Q: What does SevenNet-l3i5 (machine-learned potential) give for SmOH [#166]?
A: The formation energy from the elements is -2.21 eV/atom.

Task: estimate the PET-OMat-S (machine-learned potential) result for Ca2CoNi3 [C2/m].
Answer: Debye temperature from elastic constants 353.3 K

Task: estimate the LDA result for NaLuTe2 [#194].
Answer: formation energy from the elements -1.22 eV/atom

Task: estimate the mBEEF result for WNiP [#189] (-2.4% uniaxial strain along [0001]).
Answer: average DOS within approximately ±0.2 eV of the Fermi level 0.676 states/eV per atom

Task: estimate the r2SCAN result for pre-perovskite PbTiO3 [#87] (at 15 GPa).
Answer: m_e* 1.03 m0

Q: What does LDA give for ThCr2Si2-type NpCo2Si2 (remark: not the ground state)?
A: The net magnetization is 0.72 μB/atom.

Task: estimate the r2SCAN result for CaZrPb2O6 [#216].
Answer: median of the optical transition energies 6.600 eV

Task: estimate the PBEsol result for CuSbSn [#166].
Answer: atomic volume 22.4 A^3/atom

Task: estimate the LC-ωPBE result for Li2CuSbS4 [#7].
Answer: calculated bandgap energy 7.19 eV

Q: What does r²SCAN+D3(BJ) give for SeO2Cl2 [Fdd2]?
A: The longest Se bond length in the first coordination shell is 1.604 Å.

Q: What does r²SCAN+SOC give for Sc2PdCu2 [#139] (remark: doubtful: it includes the strain energy of another functional's geometry)?
A: The formation energy from the elements is -0.52 eV/atom.

Q: What does r2SCAN give for Cu2HgSnSeTe3 [Cm]?
A: The atomic volume is 28.8 A^3/atom.

As measured, MnGe (cubic B20 (FeSi type), P213) has a saturation moment per atom of 1 μB (ceramic, high-field magnetisation).
Q: What does LDA give for MnGe [#191] (spins ferromagnetic)?
A: The net magnetization is 0.93 μB/atom.

Q: What does r2SCAN give for OsTlBr6 [#166]?
A: The m_h* (harmonic average over directions) is 1.399 m0 and the largest local spin magnetic moment μ_spin is 1.988 μ_B.

Task: estimate the PBEsol result for InAl3As2P2 [P3m1] (-1% uniaxial strain along [11-20]).
Answer: atomic volume 22.8 A^3/atom

Task: estimate the PBEsol result for gamma-Ge3N4 [Fd-3m] (-1.6% biaxial strain in the (110) plane).
Answer: m_h* (harmonic average over directions) 0.892 m0, median of the optical transition energies 7.839 eV, E(ε) − E(0) 9.416 meV/atom and half-trace of the in-plane stress tensor (compression negative) -9.368 GPa

Task: estimate the SevenNet-0 (machine-learned potential) result for TiMoTaO6 [#163].
Answer: atomic volume 11.7 A^3/atom

Task: estimate the HSE06 result for Zr3Ni4 [#139].
Answer: formation energy from the elements -0.29 eV/atom

Q: What does PBEsol give for Mg2Sc6O [#225]?
A: The average DOS within approximately ±0.2 eV of the Fermi level is 1.074 states/eV per atom.

Q: What does r²SCAN+D3(BJ) give for C6H7NO3 [#11] (at 6 GPa) (remark: doubtful: two programs disagree under rVV10)?
A: The m_e* is 2.56 m0.

Task: estimate the r2SCAN result for SnGe11 [#21] (-1.5% biaxial strain in the (010) plane).
Answer: E(ε) − E(0) 4.826 meV/atom and half-trace of the in-plane stress tensor (compression negative) -2.126 GPa

Q: What does PET-OMat-S (machine-learned potential) give for ordered Sr0.5Ca0.5CdO2 [#139]?
A: The Hill-averaged shear modulus G_H is 30.22 GPa, the VRH Young's modulus is 81.24 GPa, the C11 is 266.2 GPa, the C12 is 89.68 GPa, the C13 is 3.50 GPa and the C33 is 134.1 GPa.

Q: What does PBEsol give for ordered MnCo2Si0.5Ge0.5 [#123] (+2% biaxial strain in the (001) plane, other dimensions held)?
A: The net magnetization is 1.25 μB/atom.

Task: estimate the PBEsol result for Fe5Co3PtNi [#99] (-1% uniaxial strain along [110]).
Answer: net magnetization 1.94 μB/atom